Simulation summary

With HSE, we obtain for the (001) Ag₂Te₃ surface (Immm) (film thickness 14.9 Å) an average DOS within approximately ±0.2 eV of the Fermi level of 0.292 states/eV per atom. With PBEsol+D3(BJ), we obtain for a sheet of ordered In₀.₅Ga₀.₅Se₀.₅Te₀.₅ (remark: doubtful) an ionization energy of 5.29 eV. Calculations on PtPd₃Te₂Se₆ (P1) with PET-MAD-S 1.6 (machine-learned potential) (remark: doubtful: it includes the strain energy of another functional's geometry) yield an excess enthalpy over a mechanical mixture of C2/m PtPd₃Te₈ and C2/m PtPd₃Se₈ of -0.128 meV/atom. With PET-MAD-S 1.6 (machine-learned potential), we obtain for the (110) Ca₄ZrPd₅ surface (P4/mmm) (film thickness 9.7 Å) a surface formation energy of 0.89 J/m2. With SevenNet-l3i5 (machine-learned potential), we obtain for a neutral bismuth-on-vanadium antisite (Bi_V) in V₂Pd₉Bi (P4/mmm) (supercell size: 24 atoms, reference: pure elements) an E_form of 0.43 eV. With r²SCAN, we obtain for the (001) Hf₂CoNi₆ surface (C2/m) (film thickness 17.8 Å) a vacuum work function of 4.88 eV. With r²SCAN, we obtain for Ba2Sr2RhAu (P-4m2) an average volume per atom of 37.1 Å³/atom. With r²SCAN, we obtain for the (11-20) surface of Mo2Ru3Ni (P3m1) (6.8 Å film) an average nearest-neighbor distance of 2.520 Å, a slab thickness between the outermost nuclei of 5.412 Å and a shortest interatomic distance of 2.340 Å. Calculations on the (001) surface of PdSe2 (Pa-3) (9.3 Å film) with DFT-LDA yield a vacuum work function of 5.21 eV. In experiments on PdSe2 (puckered pentagonal layered, Pbca), the work function is 4.88 eV (film, 20 layers, Kelvin probe force microscopy). Calculations on the (10-10) surface of LaC8 (P6/mmm) (8.6 Å film) with HSE yield a calculated bandgap of 0.00 eV. Calculations on ordered Mg₀.₄Cd₀.₆S₀.₆Te₀.₄ (R3m) with r²SCAN yield a hole effective mass (harmonic mean over directions) of 0.366 m₀. Calculations on tin incorporated on the indium sublattice (Sn_In) in MgZr₄InC₂ (P-6m2) (substituted fraction x = 1/4) with SevenNet-0 (machine-learned potential) yield a substitution energy of -0.29 eV.